VTi3C4 (space group Cmmm, No. 65)
functional: PET-OMat-S (machine-learned potential)
volume: 9.9 Å³ per atom

CaHgO2 (space group R-3m, No. 166), +4.5% strain applied along the [11-20] axis
functional: PBEsol
calculated band gap: 2.37 eV

Mg2Zn3CdS2Se4 (space group P1, No. 1), ε_biax = -3% in the (100) plane
functional: HSE06
longest distance from Mg to its first shell of neighbours: 2.558 Å
strain normal to the (100) plane: 2.231 %

Ag4Co (space group I4/m, No. 87)
functional: HSE06
formation energy: 0.12 eV per atom

Fe5Co3 (space group R32)
functional: PET-OMat-S (machine-learned potential)
lowest optical phonon at the zone centre (negative if imaginary): 122.6 cm⁻¹

SiSTe (space group R-3m), +0.75% biaxial strain in the (0001) plane
functional: HSE06+D3(BJ)
calculated band gap: 0.00 eV

Al3Ni2 (space group Immm, No. 71)
functional: r2SCAN
density of states within about 0.2 eV of the Fermi level: 0.416 states/eV per atom

Na2SnZrTe4 (space group P2/m, No. 10)
functional: PET-OMAD-S (machine-learned potential)
volume: 29.7 Å³ per atom

ZrCu2Cd (space group Fm-3m)
functional: r2SCAN
lowest optical phonon at the zone centre (negative if imaginary): 131.2 cm⁻¹

Ni2AuAg (space group Fm-3m), on the lattice of Ni2AuSn
functional: AM05
magnetic moment: 0.12 μB per atom

LiTl2AlCl6 (space group Fm-3m, No. 225)
functional: HSE06
calculated band gap: 5.31 eV

Co2ZrGe2 (space group I4/mmm, No. 139)
functional: PBEsol
density of states within about 0.2 eV of the Fermi level: 0.621 states/eV per atom
shear modulus (Hill average): 87.76 GPa
Young's modulus (Hill average): 226.3 GPa
elastic constant C11: 270.2 GPa
elastic constant C12: 127.5 GPa
elastic constant C13: 130.1 GPa

ordered MgS0.5Te0.5 (space group I-42d, No. 122)
functional: PBEsol on HSE06 bands with spin–orbit coupling
electron mobility at 300 K (mean over directions): 319.4 cm²/(V s)
electron mobility at 300 K (in the basal plane): 317.6 cm²/(V s)
electron mobility at 300 K (along c): 322.8 cm²/(V s)

Mg4RhCd (space group P4/mmm, No. 123)
functional: PET-OMAD-S (machine-learned potential)
remark: doubtful: it relaxed to a cell whose proportions differ from the given one's by over 8%
elastic constant C44: 55.93 GPa
Poisson's ratio (Hill average): 0.293

SrMg2SbBi (space group P3m1, No. 156)
functional: PBEsol0
calculated smallest direct gap: 2.107 eV

Nb2VAu9 (space group P-3m1, No. 164)
functional: r2SCAN
volume: 17.8 Å³ per atom

ZrB (space group Cmcm, No. 63)
functional: PBEsol
bulk modulus: 176 GPa

ordered Mg0.6Zn0.2Cd0.2 (space group Imm2, No. 44), 0.5 GPa
functional: HSEsol
volume: 20.5 Å³ per atom

ordered Ag2ZnSn0.5Ge0.5S4 (space group P1, No. 1)
functional: r2SCAN
electron effective mass: 0.18 electron masses

Sn7C (space group Pm)
functional: SCAN
density of states within about 0.2 eV of the Fermi level: 0.209 states/eV per atom

AgGaSe2 (space group P-4m2, No. 115)
functional: PBEsol
remark: without LO-TO splitting
highest zone-center phonon: 259 cm⁻¹
experimental value: AgGaSe2 (I-42d): highest zone-centre phonon 252.1 cm⁻¹ (polarised infrared spectroscopy)

CuZnScSe3 (space group Cm, No. 8)
functional: HSE06
volume: 24.2 Å³ per atom

YGaN2 (space group P-4m2), +1% uniaxial strain along [100], other dimensions held
functional: r2SCAN
mean distance to the nearest neighbour: 2.079 Å
shortest distance from Ga to its first shell of neighbours: 2.025 Å
longest distance from Ga to its first shell of neighbours: 2.037 Å

KLi2As (space group Pmmn, No. 59)
functional: HSE06
calculated band gap: 1.38 eV

Sr2Au2Zn3Si3 (space group C2)
functional: HSE12+SOC
remark: doubtful: the cell and its end members may not have kept one structure
energy of mixing from SrAuZn3 and SrAuSi3 in the I4mm structure: 25.48 meV/atom

ordered Sn0.8Ge0.2S (space group R-3m, No. 166)
functional: r2SCAN
lowest optical phonon at the zone centre (negative if imaginary): -105.7 cm⁻¹

YCd2SbO6 (space group R3, No. 146)
functional: r2SCAN+rVV10
formation energy: -2.15 eV per atom

NbVInC (space group P-3m1, No. 164)
functional: HSE06
remark: doubtful: it includes the strain energy of another functional's geometry
formation energy: -0.51 eV per atom

MgSiN2 (space group Cm, No. 8)
functional: PBEsol
volume: 10.7 Å³ per atom

Pt2Si (space group P-62m, No. 189)
functional: HSE06
formation energy: -0.81 eV per atom
experimental value: Pt2Si (I4/mmm): formation enthalpy -190 kJ/mol (298.15 K, calorimetry)

chalcopyrite CuInSe2 (space group I-42d, No. 122)
functional: PET-OMAD-S (machine-learned potential)
remark: without LO-TO splitting
highest zone-center phonon: 208 cm⁻¹
experimental value: highest zone-centre phonon 212 cm⁻¹ (unpolarised far-infrared reflectivity)

Ta2W2Mo (space group I4mm, No. 107)
functional: PBEsol
remark: without LO-TO splitting
highest zone-center phonon: 247 cm⁻¹